Computed values

r2SCAN+rVV10 predicts that Pb$_4$GeSn$_3$ (P2, monoclinic) has a ΔH$_f$ of 0.18 eV/atom. PBEsol gives CrB-type YGe (Cmcm) (-1.6% biaxial strain in the (001) plane) a DOS within ~0.2 eV of E$_F$ of 0.518 states/eV per atom, an average band velocity magnitude at E$_F$ of 4.451 10⁵ m/s, an E$_{strain}$ of 6.725 meV/atom and a half-trace of the in-plane stress tensor (compression negative) of -3.133 GPa. HISS gives intermetallic Mg$_4$LaGa$_3$ (P4/mmm, tetragonal) a calculated band gap of 0.00 eV. r2SCAN gives Fe$_6$Sn$_3$SiGe$_2$ (Immm, orthorhombic) a DOS within ~0.4 eV of E$_F$ of 0.596 states/eV per atom, a polycrystalline shear modulus in the Voigt-Reuss-Hill approximation of 27.43 GPa, a Hill-averaged Young's modulus of 78.35 GPa, a frequency of the highest optical mode at Γ in the computed cell of 276.4 1/cm, an excess enthalpy over a mechanical mixture of Fm$\bar{3}$m Fe$_2$SnGe and Fm$\bar{3}$m Fe$_2$SnSi of 4.267 meV/atom and a Hill-averaged Poisson ratio of 0.428. LDA+SOC gives Sr$_2$IrRuFe$_2$Ge$_4$ (C222, orthorhombic) a net spin moment of 0.16 μB/atom. HISS gives L12 AuCu$_3$ (Pm$\bar{3}$m, cubic) an atomic volume of 13.4 A^3/atom. In the lab, it shows a volume of 13.08 Å³/atom (diffraction). MACE-MPA-0 (machine-learned potential) predicts that TiMn2Ga (Fm-3m) (-1.2% biaxial strain in the (001) plane) has an atomic volume of 13.5 A^3/atom. MS2 predicts that YBiCu₂O₄ (P-3m1, #164) ((1+1) SL) (remark: doubtful: it includes the strain energy of another functional's geometry) has a ΔH$_f$ of -1.56 eV/atom. r2SCAN+D3(BJ) gives Ti$_3$Te$_5$Se (R3, rhombohedral) an atomic volume of 26.3 A^3/atom. HSE06 predicts that intermetallic Zr$_2$VAl$_3$ (R$\bar{3}$m, rhombohedral) has a c$_{13}$ of 56.91 GPa, a c$_{33}$ of 239.8 GPa, a c$_{44}$ of 104.9 GPa, a largest on-site spin moment of 2.015 μB, a Hill-averaged Poisson ratio of 0.173 and a polycrystalline longitudinal elastic wave velocity v$_l$ of 7.075 km s⁻¹. MS-B86bl gives intermetallic MoNiGa (P$\bar{6}$2m, hexagonal) a calculated band gap of 0.00 eV. r2SCAN predicts that EuIn2O4I (P4/mmm) (remark: doubtful: the cell is unstable against strain in DFT) has a c$_{11}$ of 193.3 GPa, a c$_{12}$ of 79.09 GPa, a c$_{13}$ of 22.97 GPa, a c$_{33}$ of 84.99 GPa and a c$_{44}$ of -30.65 GPa. evGW0@PBEsol predicts that Al₄S₂SeTe (R3m) (4 GPa) has a calculated minimum direct band gap of 2.196 eV. PBEsol+SOC gives TiFeB$_2$ (titanium iron boride) (Amm2, orthorhombic) a DOS within ~0.2 eV of E$_F$ of 0.459 states/eV per atom, a largest on-site spin moment of 1.711 μB and a largest single-atom μ$_{orb}$ (magnitude) of 0.023 μB. PBEsol gives RbCaH$_2$F (P4/mmm, tetragonal) an ε$_s$ of 12.7. LDA gives SrInO$_6$I (P312, trigonal) (lattice parameters set to RaInO$_6$I values) a calculated band gap of 1.89 eV. PBEsol predicts that MoPt3 (Pmmn) (+1.6% biaxial strain in the (100) plane) has a lowest q = 0 optical phonon frequency ν$_{opt}$ (minus sign if imaginary) of 82.77 1/cm. r2SCAN gives InGaAlN3 (P63mc) an ε$_s$ of 10.3. TPSS gives cubic perovskite BaMoO3 (Pm-3m) (+3.6% biaxial strain in the (001) plane, other dimensions held) a calculated band gap of 0.00 eV. PBEsol+DMFT gives LaMn$_2$Si$_2$ (lanthanum manganese silicide) (I4/mmm, tetragonal) a maximum PM-phase persistent d-shell moment of 1.933 μB and a largest unscreened (instantaneous) d-shell local moment of 2.627 μB. PBEsol predicts that Nb$_4$Ni$_4$SiGe$_3$ (I4mm, tetragonal) has a calculated band gap of 0.00 eV. r2SCAN predicts that Ti3Zn (P63/mmc) has a ΔH$_f$ of -0.10 eV/atom. SevenNet-l3i5 (machine-learned potential) gives BaSrAgAuO$_4$ (P$\bar{1}$, triclinic) a polycrystalline shear modulus in the Voigt-Reuss-Hill approximation of 25.96 GPa, a Hill-averaged Young's modulus of 69.33 GPa, a frequency of the highest optical mode at Γ in the computed cell of 528.2 1/cm, an excess enthalpy over a mechanical mixture of C2/m Sr$_2$AgAuO$_4$ and C2/m Ba$_2$AgAuO$_4$ of 3.321 meV/atom, a Hill-averaged Poisson ratio of 0.335 and a polycrystalline longitudinal elastic wave velocity v$_l$ of 3.863 km s⁻¹. rVV10 predicts that VSTe (P$\bar{6}$m2, hexagonal) has a DOS within ~0.2 eV of E$_F$ of 0.752 states/eV per atom, a spin polarization P close to the Fermi level of -36.40 %, a polycrystalline shear modulus in the Voigt-Reuss-Hill approximation of 14.03 GPa, a Hill-averaged Young's modulus of 37.68 GPa, a c$_{11}$ of 77.04 GPa and a c$_{12}$ of 53.59 GPa.